| compound | space group | method | mean atomic volume [Å³ per atom] | measured |
|---|---|---|---|---|
| ordered Li3Sb0.5As0.5 | Amm2, no. 38 | AM05 | 18 | - |
| germanium | - | revPBE | 24 | volume = 22.64 Å³/atom (298 K, diffraction) |
| TaVN2 | P31m, no. 157 | DFT (PBE) | 11 | - |
| NdB4C2 | P4/mmm, no. 123 | DFT-LDA | 9 | - |
| ordered CdS0.6Te0.4 | I-4m2, no. 119 | DFT (PBE) | 30 | - |
| α-hafnium nitride bromide | - | CHGNet 0.3.0+D3(BJ) (machine-learned potential) | 21 | volume = 21.12 Å³/atom (diffraction) |
| Re2Cr | P-3m1 | MACE-MPA-0 (machine-learned potential) | 14 | - |
| CoMg2Zn2O5 | Imm2, no. 44 | DFT (PBE) | 10 | - |
| IrCu | P-6m2, no. 187 | DFT (PBEsol) | 13 | - |
| ordered Sn0.5Si0.5O2 | P21, no. 4 | PBE+D3(BJ) | 14 | - |
| ordered CdS0.5Se0.5 | P3m1, no. 156 | Stillinger-Weber (force field) | 26 | - |
| CoNiF4 | Cmmm, no. 65 | CHGNet 0.3.0 (machine-learned potential) | 12 | - |
| LiAgS | P42/mmc, no. 131 | PET-OMAD-S (machine-learned potential) | 17 | - |
| C14 TaCo2 | P63/mmc | PET-OMAD-S (machine-learned potential) | 12 | TaCo2 (Fd-3m): volume = 12.59 Å³/atom (diffraction) |
| B20-type manganese monogermanide | - | DFT (PBE) | 13 | - |
| Ti3SnO8 | C222 | MACE-MPA-0 (machine-learned potential) | 12 | - |
| ordered PdGe0.5Si0.5 | Pmma, no. 51 | PET-OMat-S (machine-learned potential) | 15 | - |
| CdMgTe2 | I-42d | revPBE+D3(BJ) | 34 | - |
| PtAl | P4/mmm, no. 123 | DFT (PBEsol) | 14 | - |
| Zr2TiMoSi8 | P2 | DFT (PBE) | 15 | - |
| GeBi2Te4 | R3m | rVV10 | 34 | GeBi2Te4 (R-3m): volume = 29.61 Å³/atom (diffraction) |
| Au5Ag | C2/m, no. 12 | DFT (PBEsol) | 17 | - |
| NaLiSe | F-43m, no. 216 | MACE-MPA-0 (machine-learned potential) | 23 | - |
| ordered Sc0.5Ga0.5N | P3m1, no. 156 | r2SCAN meta-GGA | 13 | - |